Simulation summary

## TiCo in Pm-3m
DFT (PBEsol) results
remark: not the ground state
density of states within about 0.2 eV of the Fermi energy: 1.112 states/eV per atom
mean carrier speed at the Fermi energy: 3.162 10⁵ m/s
spin polarization near the Fermi level: 13.94 %
largest local spin magnetic moment μ_spin: 0.756 μ_B

## Ca2NbN3 in C2/c, in the Sr2NbN3 lattice
DFT (PBEsol) results
calculated E_g (direct): 2.297 eV

## C6H6AlIO2 in P-1, at p = 1 GPa
r2SCAN+D3(BJ) results
remark: doubtful
direction-averaged hole mass m_h (harmonic mean): 2.285 m₀

## Na2Li2SeTe in P4mm
DFT (PBEsol) results
calculated E_g (direct): 1.987 eV

## C10H20MgO12 in P-1, at p = 1 GPa
r2SCAN+D3(BJ) results
a-axis lattice constant: 5.262 Å
lattice constant b: 6.361 Å
c: 11.13 Å
volumetric mass density: 1.725 g cm⁻³
avg. NN distance r_NN: 1.113 Å
minimum first-shell coordination distance d_min of H: 0.970 Å
experiment: C10H20MgO12 (P-1): a = 5.568, b = 6.366, c = 11.62 Å (296 K, X-ray diffraction, on the paper's own axes)

## Tl4C2Te5Se in C2
vdW-DF results
average electron effective mass: 0.69 m₀

## RbSrSb in P63/mmc
HSE06 hybrid DFT results
cell volume per atom: 37.2 A^3/atom

## Ba6Tc2N6O in R-3
r2SCAN meta-GGA results
cell volume per atom: 22.1 A^3/atom